Mo2S3Se [Pmc21] by HSE06+D3(BJ) → computed max. energy gap near E_F 1.355 eV, computed electronic gap between occupied and empty levels 1.355 eV [measured: Mo2S3Se (alloy, P63/mmc): optical gap 1.79 eV (1 layer, photoluminescence)]
HfGeO4 [P4/nbm], Ti substituting for Hf, 1 in 8 by DSH → computed max. energy gap near E_F 5.268 eV, computed electronic gap between occupied and empty levels 5.268 eV
VMoO5 [P4/n], F incorporated on the O sublattice (1-fold site), 5% F by HSE06+D3 → computed max. energy gap near E_F 2.414 eV, computed electronic gap between occupied and empty levels 2.414 eV, net magnetic moment of the simulation cell (spin only) 5 μ_B, highest spin moment of any atom 1.816 μ_B [measured: undoped VMoO5 (P4/n): optical gap 0.9 eV (direct allowed plot, lower of two edges, photoacoustic spectroscopy)]
K3Cu2O4 [Cmcm], neutral K vacancy (6-fold site), 36-atom cell by r2SCAN+D3(BJ) → computed max. energy gap near E_F 0.571 eV, computed electronic gap between occupied and empty levels 0.199 eV
Li2BiSbTe4 [P2/m], Sn incorporated on the Sb sublattice, 1 in 4 by HSE06 hybrid DFT → computed max. energy gap near E_F 1.104 eV, computed electronic gap between occupied and empty levels 0.000 eV
Al2PAs [P3m1] by r2SCAN meta-GGA → computed max. energy gap near E_F 2.003 eV, computed electronic gap between occupied and empty levels 2.003 eV
CdZn2STe2 [I-4m2] by HSE06 hybrid DFT → computed max. energy gap near E_F 1.697 eV, computed electronic gap between occupied and empty levels 1.697 eV
CrPO5 [Cc], neutral O vacancy (site 1 of 5), 28-atom cell by HSE06 hybrid DFT → computed max. energy gap near E_F 1.653 eV, computed electronic gap between occupied and empty levels 1.653 eV, net magnetic moment of the simulation cell (spin only) 6 μ_B, highest spin moment of any atom 2.389 μ_B
Bi2Sb4S4Te5, 2D slab by HISS → computed max. energy gap near E_F 1.115 eV, computed electronic gap between occupied and empty levels 1.115 eV
SrPbHf2O6 [Amm2], N incorporated on the O sublattice (site 4 of 4), 1 in 18 by HSE06 hybrid DFT → computed max. energy gap near E_F 2.183 eV, computed electronic gap between occupied and empty levels 2.145 eV, net magnetic moment of the simulation cell (spin only) 1 μ_B, highest spin moment of any atom 0.694 μ_B
La3CuGeS7 [P63], Bi incorporated on the S sublattice (site 2 of 3), 1 in 14 by HSE06 hybrid DFT (remark: doubtful: a hybrid seldom loses a moment, so this one has probably kept a false state from its start) → computed max. energy gap near E_F 1.441 eV, computed electronic gap between occupied and empty levels 0.000 eV, net magnetic moment of the simulation cell (spin only) 0.000 μ_B, highest spin moment of any atom 0.000 μ_B [measured: undoped La3CuGeS7 (hexagonal, P63): band gap 2.57 eV (approximate)]
MgBi4O8 [P-1] by r2SCAN meta-GGA (remark: doubtful) → computed max. energy gap near E_F 1.091 eV, computed electronic gap between occupied and empty levels 1.091 eV